[PBE0] InGaO3 in R3c, +1.6% biaxial (0001) strain at constant perpendicular cell length: computed minimum direct band gap = 3.888 eV [lab value: unstrained InGaO3 (β-Ga2O3 type, C2/m): band gap = 3.3 eV (approximate)]
[PBE0] spinel cadmium chromium sulfide, under biaxial strain of +2.25% in the (001) plane: maximum site-projected spin moment = 2.879 μ_B [lab value: unstrained CdCr2S4 (normal cubic spinel, Fd-3m): ordered moment = 3 μB (single crystal, for Cr, 2 K, SQUID magnetometry)]
[LAK] fcc platinum: c44 = 31.71 GPa, Hill-averaged Poisson ratio = 0.430, longitudinal sound velocity vl (polycrystalline) = 3.522 km/s, vt (polycrystal) = 1.232 km/s, Debye temperature from elastic wave velocities = 165.3 K [lab value: C44 = 76.5 GPa (single crystal, 300 K), Poisson's ratio = 0.39 (298 K), longitudinal speed of sound = 4080 m/s (fcc, 293 K), transverse speed of sound = 1.67 km/s (polycrystal, 293 K), Debye temperature = 233 K (calorimetric, low temperature)]
[DFT (PBEsol)] Ag2Ga2SeTe3 in Fmm2: volumetric mass density = 7.078 g/cm^3, mean distance to the closest neighbouring atom = 2.661 Å, a-axis length = 6.442 Å, b lattice parameter = 11.43 Å, cell parameter along the c axis = 10.41 Å, mean distance between the silver site and the 10 closest atoms = 3.246 Å
[HSE06 hybrid DFT] InAlBi2 in R3m, on the lattice of InAlSb2: computed band gap Eg = 0.00 eV
[rev-vdW-DF2] Cr4OSe3Cl4 in Pmm2: maximum site-projected spin moment = 3.101 μ_B
[r2SCAN meta-GGA] KThCuS3 in Cmcm (remark: doubtful): harmonic average of the effective mass of holes over crystal directions = 1.089 mₑ
[GFN1-xTB (tight binding)] CoNi3GeSi3 in Pm, under biaxial strain of +2% in the (001) plane (remark: doubtful: it relaxed to a cell whose proportions differ from the given one's by over 8%): ΔE vs. the undeformed cell = 4.851 meV/atom, average in-plane stress (tensile positive) = 2.981 GPa
[PBE+D3(BJ)] SnSeClI in Cm: volume per atom = 32.3 Å³ per atom
[r2SCAN meta-GGA] HfV5CN5 in P3m1, -2.4% biaxial strain in the (0001) plane: DOS near EF (about ±0.4 eV) = 0.561 states/eV per atom, ΔE vs. the undeformed cell = 17.34 meV/atom, average in-plane stress (tensile positive) = -13.16 GPa
[GFN1-xTB (tight binding)] 4H-silicon carbide in P6_3mc, under biaxial strain of -0.8% in the (0001) plane: volume per atom = 11.1 Å³ per atom [lab value: unstrained SiC (24-layer polytype, R3m): volume = 10.37 Å³/atom (diffraction)]
[DFT (PBEsol)] Cu2YGaS4 in I-4: computed band gap Eg = 1.33 eV
[SevenNet-l3i5 (machine-learned potential)] Sr2FeTaO6 in P4/mmm: bulk modulus B0 = 151 GPa
[DFT (PBE)] Cd7SSe2Te4 in Cm, under biaxial strain of +0.8% in the (001) plane: computed band gap Eg = 0.37 eV
[DFT (PBE)] ReMoO6 in P4mm: lowest q = 0 optical phonon frequency ν_opt (minus sign if imaginary) = 57.03 cm^-1
[DFT (PBE)] Fe4Ni in C2/m, under biaxial strain of -1.5% in the (100) plane: maximum distance from Fe to its first-shell neighbors = 2.666 Å, ε⊥ (normal to the (100) plane) = 1.286 %
[r2SCAN meta-GGA] Al2AsSb in Cm, Cm order with 61% unlike pairs: electron band mass = 0.15 mₑ
[GFN1-xTB (tight binding)] TiSi4C5 in R3m: c13 = 95.97 GPa, c33 = 354.1 GPa, c44 = 68.47 GPa, Hill-averaged Poisson ratio = 0.282, longitudinal sound velocity vl (polycrystalline) = 9.982 km/s, vt (polycrystal) = 5.497 km/s
[DFT (PBEsol)] Cd3SSe2 in Imm2: harmonic average of the effective mass of holes over crystal directions = 0.169 mₑ
[DFT (PBE)] AlW3 in R-3m (remark: doubtful: it includes the strain energy of another functional's geometry): formation enthalpy = 0.18 eV/atom
[rVV10] 4H-cadmium iodide: GH = 8.87 GPa, aggregate Young's modulus Y (VRH) = 23.24 GPa, ΔE (vs. R-3m phase) = 0.01 meV/atom [lab value: CdI2 (CdI2 type, P-3m1): shear modulus = 8.51 GPa (298 K, Hill average of single-crystal elastic constants, Brillouin scattering)]
[LAK] MgZnV2F10 in C2: maximum site-projected spin moment = 1.854 μ_B
[DFT-LDA] YLuSi2O7 in C2: computed minimum direct band gap = 4.596 eV
[SCAN] NaBiTiSnO6 in R3, -1% uniaxial strain along [11-20] (remark: doubtful): harmonic average of the effective mass of holes over crystal directions = 1.577 mₑ
[DFT (PBE)] Cd4S3Se in R3m: volume per atom = 27.0 Å³ per atom
[LAK] Li2HfVO4 in P4/mmm: total magnetic moment per atom = 0.31 μB per atom
[r2SCAN+D3(BJ)] In4Ga2P3As3 in Cm: electron band mass = 0.05 mₑ
[r2SCAN meta-GGA] Sr2ZrNbO6 in P4/mmm, initial structure: P4/mmm: a-axis length = 4.093 Å, cell parameter along the c axis = 8.200 Å, volumetric mass density = 5.503 g/cm^3, mean distance to the closest neighbouring atom = 2.202 Å, shortest distance between niobium and a neighbouring atom = 2.007 Å
[DFT (PBEsol)] LaSc2S4I in P4/mmm, -2% uniaxial strain along [100]: ΔE vs. the undeformed cell = 1.806 meV/atom, uniaxial stress σ (positive in tension) = -0.916 GPa
[vdW-DF] Li2TaVO6 in R3: computed minimum direct band gap = 2.506 eV
[DFT (PBEsol)] Mn2FePtNi4 in Pmm2, +3% biaxial strain in the (010) plane, other dimensions held: total magnetic moment per atom = 1.39 μB per atom
[DFT-LDA] HfTiSiGe in Pmma: DOS near EF (about ±0.4 eV) = 0.591 states/eV per atom